We ran HSE06@PBE on a 2D form of Mo3SSe3Te2 (Cm) (1 layer) and found that its calculated band gap is 1.9 eV.
We ran SevenNet-0+D3(BJ) (machine-learned potential) on Li4Si3GeO10 (P1) and found that its bulk modulus is 74 GPa.
When Rb4HCl3 (P4/mmm) is calculated with DFT-PBE, the hole mass (harmonic mean over directions) is 1.930 m_e.
We ran DFT-PBEsol on Hg2MgS3 (P3m1) and found that its formation energy is -0.6 eV/atom.
We ran DFT-PBE on the (10-10) surface of Li3N (P6/mmm) (9.4 Å film) and found that its electron affinity is 1.9 eV.
When the (100) surface of InGa2Sb3 (I-4m2) (6.6 Å film) is calculated with DFT-r2SCAN, the surface energy is 0.5 J/m2.
We ran DFT-r2SCAN on the Au_Al defect in delafossite AlCuO2 (R-3m) (1 in 7) and found that its net spin moment of the cell is 2 μB and its largest spin moment on one atom is 0.799 μB.
We ran DFT-PBE on the Ir_Os× defect in OsIrLi2O6 (R-3) (40-atom cell) and found that its mean outward shift of the defect site's first shell of neighbours is 0.038 Å and its largest shift of a host atom is 0.110 Å.
When the F_i× defect in layered CoLiO2 (R-3m) (28-atom cell) is calculated with DFT-PBEsol, the calculated widest gap near the Fermi level is 0.238 eV and the calculated gap between filled and empty levels is 0.238 eV.
In experiments on BN (hexagonal (layered), P63/mmc), the smallest direct gap is 6.42 eV (film, 300 K, photocurrent excitation spectroscopy). We ran DFT-HSE06 on the (11-20) surface of w-BN (P63mc) (5.1 Å film) and found that its calculated smallest direct gap is 5.377 eV.
When the V_I× defect (site 2 of 2) in SnCs2BrI5 (I4mm) (36-atom cell) is calculated with DFT-PBEsol, the mean outward shift of the defect site's first shell of neighbours is 0.240 Å and the largest shift of a host atom is 0.240 Å.
When a (11-20)-oriented Pb3SSe2 surface (P-3m1) (6.5 Å film) is calculated with DFT-r2SCAN, the ionization energy is 4.4 eV.
We ran PET-MAD-S 1.6+D3(BJ) (machine-learned potential) on Mo4S5Te2Se (Pm) and found that its volume is 20 Å³/atom.
In the lab, bulk SiC (3C, F-43m) shows a smallest direct gap of 5.8 eV (X5v-X1c critical point transition, assigned with band calculation, reflectivity). We ran HSE06@PBE on a (110)-oriented zinc-blende SiC surface (9.3 Å film, hydrogen-capped) and found that its calculated smallest direct gap is 2.982 eV.
We ran DFT-PBE on the H_i× defect in InHF2 (P4/mmm) (32-atom cell) and found that its largest shift of a host atom is 0.035 Å.
When a (10-10)-oriented NiAs-type NiTe surface (P63/mmc) (3.4 Å film) is calculated with DFT-PBEsol, the density of states within about 0.2 eV of the Fermi level is 0.669 states/eV per atom.